| Crystal | Symmetry | Functional | Remark | Result | measured |
|---|---|---|---|---|---|
| S | P3221, #154 | DFT (r2SCAN) | - | mean atomic volume 27.4 Å^3/atom | S (Fddd): volume = 25.76 Å³/atom (298 K, diffraction) |
| ordered Cd0.2Zn0.8S0.6Se0.4 | R3m, #160 | DFT (PBEsol) | - | mean atomic volume 21.6 Å^3/atom | - |
| ZnPb2Te3 | I4/mmm, #139 | SCAN | doubtful | density of states within about 0.2 eV of the Fermi energy 0.070 states/eV per atom | - |
| Al3Nb3C5 | P63/mmc, #194 | PET-MAD-S 1.6 (machine-learned potential) | - | compression modulus 208 GPa | - |